Simulation summary

BaTh2Pd3P3 (space group P-6m2) by r2SCAN, from the Fermi surface -> average unscreened plasma frequency 1.98 eV
Nb₅B₈Cl₂ (space group P3̄m1, trigonal) by r2SCAN+rVV10, from the Fermi surface -> average unscreened plasma frequency 5.15 eV
LiYGe (space group P6̄2m, hexagonal) by r2SCAN, from the Fermi surface -> average unscreened plasma frequency 0.66 eV
Ni3B (space group Pnma) by r2SCAN, from the Fermi surface -> average unscreened plasma frequency 3.56 eV
Sc₅Ru₃ (space group P6₃/mcm, hexagonal) by r2SCAN+rVV10, from the Fermi surface -> average unscreened plasma frequency 2.62 eV
BaPtP (space group P63/mmc) by r2SCAN, from the Fermi surface -> average unscreened plasma frequency 4.65 eV
CsPd5BiS2 (space group I4mm) by r2SCAN+rVV10, from the Fermi surface -> average unscreened plasma frequency 2.89 eV
CuS (copper(II) sulphide) (space group R3̄m, rhombohedral) by r2SCAN+rVV10, from the Fermi surface -> average unscreened plasma frequency 3.99 eV; vs expt.: CuS (P63/mmc): plasma energy = 4.02 eV (nanostructure, Drude fit)
LiAu2Br4 (space group P-42m) by r2SCAN, from the Fermi surface -> average unscreened plasma frequency 2.03 eV
Mg2In (space group P-62m) by r2SCAN, from the Fermi surface -> average unscreened plasma frequency 6.11 eV
TaRh₂B₂ (space group P3₁, trigonal) by r2SCAN, from the Fermi surface -> average unscreened plasma frequency 1.76 eV
KMo₄S₈ (space group P1̄, triclinic) by r2SCAN+rVV10, from the Fermi surface -> average unscreened plasma frequency 1.46 eV